First-principles data

SrPd2Pb2 (C2/m) was studied in r2SCAN meta-GGA, where its mean atomic volume equals 25.7 A^3/atom.
LaNiAs2 (P2_1/m) (no spin) was studied in r2SCAN meta-GGA, where its mean atomic volume equals 20.6 A^3/atom.
Within r2SCAN meta-GGA, Y2Co3P4 (P-4m2) is found to have a mean atomic volume of 14.9 A^3/atom.
Within r2SCAN meta-GGA, SrO (Pm-3m) is found to have a mean atomic volume of 14.9 A^3/atom. Experiment gives SrO (Fm-3m) a volume of 14.99 Å³/atom (diffraction).
Within r2SCAN meta-GGA, Li3CaGa2 (C2/m) is found to have a mean atomic volume of 19.3 A^3/atom.
CoNiSi4 (P4/mmm) was studied in r2SCAN meta-GGA, where its mean atomic volume equals 12.6 A^3/atom.
Within r2SCAN meta-GGA, LiAlO2 (I-42d) is found to have a mean atomic volume of 10.1 A^3/atom. Experiment gives LiAlO2 (P41212) a volume of 10.52 Å³/atom (diffraction).
TiCoPt (Cmcm) was studied in r2SCAN meta-GGA, where its mean atomic volume equals 13.8 A^3/atom.